DFT results

r²SCAN gives NiAu2Zn in P4mm (remark: doubtful: two programs disagree under PBEsol) a lattice constant a of 2.910 Å and a c lattice constant of 6.918 Å.
GGA-PBEsol gives Li2GaAlO4 in No. 82 an ε(0) of 6.5.
optB88-vdW gives Nb2VMo in Fm-3m a volume of 16.4 Å^3/atom.
GFN1-xTB (tight binding) predicts that 6H-carborundum (biaxial ε_∥ = +1%, (10-10) plane) has a calculated bandgap energy of 2.18 eV. In the lab, unstrained SiC (6H, P63mc) shows a band gap of 3.0 eV (300 K).
HSE gives ZnPt2Si2 in No. 12 an electronic DOS in a window of about ±0.2 eV centered on the Fermi energy of 0.223 states/eV per atom, a Voigt–Reuss–Hill shear modulus of 68.59 GPa, a Hill Young's modulus E_H of 180.2 GPa, a Voigt-Reuss-Hill Poisson ratio ν_VRH of 0.314, a v_L (polycrystal) of 4.878 km s⁻¹ and a polycrystalline transverse sound velocity of 2.542 km s⁻¹.
SevenNet-0 (machine-learned potential) predicts that BaSrAs2 in No. 187 has a lowest optical phonon frequency at Γ (imaginary shown as negative) of 74.71 cm^-1.
r2SCAN+SOC gives Sc3Pt2Al in Immm (-3% biaxial strain in the (001) plane, other dimensions held) an electronic DOS in a window of about ±0.2 eV centered on the Fermi energy of 0.520 states/eV per atom, an E_strain of 28.54 meV atom⁻¹ and an average in-plane stress (tensile positive) of -8.714 GPa.
EAM (force field) gives Ti5MoCo4 in No. 123 (biaxial ε_∥ = +1.5%, (110) plane) (remark: without LO-TO splitting) a highest Γ-point phonon frequency of 272 cm^-1.
PET-MAD-S 1.6 (machine-learned potential) gives wurtzite beryllium monosulfide in No. 186 (biaxial ε_∥ = -1%, (0001) plane) a volume of 14.2 Å^3/atom.
SG4 predicts that Zn4GaAl in No. 47 has an electronic DOS in a window of about ±0.2 eV centered on the Fermi energy of 0.278 states/eV per atom.
r²SCAN predicts that PdNiO2 in No. 166 (remark: without LO-TO splitting) has a highest Γ-point phonon frequency of 628 cm^-1.
GGA-PBEsol gives CsRb3Pd2H8 in No. 81 a CBM effective mass of 1.03 mₑ.
MACE-MPA-0 (machine-learned potential) predicts that Ga5B3N6As2 in No. 156 has a volume of 12.0 Å^3/atom.
r²SCAN gives Sc2InAlN4 in No. 10 a CBM effective mass of 0.53 mₑ.
r²SCAN predicts that tetragonal scheelite BiVO4 in I41/a has a calculated bandgap energy of 2.42 eV.
GGA-PBEsol predicts that ZnAgCu in No. 107 has an electronic DOS in a window of about ±0.2 eV centered on the Fermi energy of 0.255 states/eV per atom, a Voigt–Reuss–Hill shear modulus of 34.62 GPa, a Hill Young's modulus E_H of 95.39 GPa, an intraband plasma frequency ω_p (isotropic average) of 8.815 eV, an intraband plasma frequency ω_p (E ∥ ab) of 9.154 eV and a c-axis unscreened plasma energy of 8.095 eV.
GGA-PBEsol predicts that Mn2Co in No. 164 (remark: doubtful) has an elastic modulus C13 of 101.8 GPa, an elastic modulus C33 of 363.6 GPa, an elastic modulus C44 of 91.51 GPa, a maximum spin magnetic moment on a single atom of 2.659 Bohr magnetons, a Voigt-Reuss-Hill Poisson ratio ν_VRH of 0.274 and a v_L (polycrystal) of 6.234 km s⁻¹.
r²SCAN gives K4GaBr5 in No. 79 a CBM effective mass of 0.63 mₑ.
optB88-vdW gives 1T-niobium(IV) telluride in No. 164 (external pressure of 0.5 GPa) (remark: without LO-TO splitting) a highest Γ-point phonon frequency of 245 cm^-1. As measured, NbTe2 (monoclinic distorted 1T, C2/m) at ambient pressure has a highest zone-centre phonon of 254.1 cm⁻¹ (Raman spectroscopy).
GGA-PBEsol gives TaNb in No. 11 a lowest optical phonon frequency at Γ (imaginary shown as negative) of 91.78 cm^-1, an electron-phonon coupling parameter of 1.064 and an electron mean free path at 300 K of 2.911 nm. As measured, TaNb (alloy, Im-3m) has an electron–phonon coupling constant of 0.78 (by McMillan's formula, from measured Tc and Debye temperature).
r²SCAN predicts that B2AsSb in No. 160 (ε_[1-100] = +3%, uniaxial) has a volume of 16.3 Å^3/atom.
r²SCAN predicts that NaLiSnO3 in No. 5 (remark: doubtful: the cell and its end members may not have kept one structure) has an alloy formation enthalpy from the C2/c parent compounds Na2SnO3 and Li2SnO3 of 42.22 meV atom⁻¹.
GGA-PBEsol predicts that BaCa2LaNi in P4/mmm has an enthalpy of formation of -0.05 eV atom⁻¹.
HSE predicts that Al2Cu in No. 15 has a calculated bandgap energy of 0.00 eV. In experiments on Al2Cu (Al2Cu type, I4/mcm), the band gap is 0 eV (a metal, no gap).
GGA-PBEsol gives V3Cu in Cmmm a bulk modulus B of 188 GPa.
GGA-PBEsol predicts that AlB3P4 in No. 160 (remark: without LO-TO splitting) has a highest Γ-point phonon frequency of 769 cm^-1.
SevenNet-l3i5 (machine-learned potential) gives TlSbF4 in No. 5 (remark: doubtful: it relaxed to a cell whose proportions differ from the given one's by over 8%) a Voigt–Reuss–Hill shear modulus of 2.78 GPa, a Hill Young's modulus E_H of 6.97 GPa, a Voigt-Reuss-Hill Poisson ratio ν_VRH of 0.252, a v_L (polycrystal) of 1.288 km s⁻¹, a polycrystalline transverse sound velocity of 0.742 km s⁻¹ and a θ_D^el of 87.52 K.
HSE gives IrPt2Pd in No. 123 (in the unit cell of CoPt2Pd) a lowest optical phonon frequency at Γ (imaginary shown as negative) of 78.69 cm^-1.
GGA-PBEsol gives Cd4SeTe3 in No. 6 an enthalpy of formation of -0.41 eV atom⁻¹.
LDA predicts that 2H-tungsten(IV) selenide (ε_[0001] = -1%, uniaxial) has an E_strain of 0.411 meV atom⁻¹ and a σ_uniaxial (tensile > 0) of -0.576 GPa.
PET-MAD-S 1.6+D3(BJ) (machine-learned potential) gives K2YScTe4 in No. 10 a Voigt–Reuss–Hill shear modulus of 21.60 GPa, a Hill Young's modulus E_H of 53.11 GPa, a Voigt-Reuss-Hill Poisson ratio ν_VRH of 0.229, a v_L (polycrystal) of 3.693 km s⁻¹, a polycrystalline transverse sound velocity of 2.188 km s⁻¹ and a θ_D^el of 224.4 K.
HISS predicts that SrRhGa in P4/nmm (+0.75% biaxial strain in the (001) plane) has a volume of 24.4 Å^3/atom.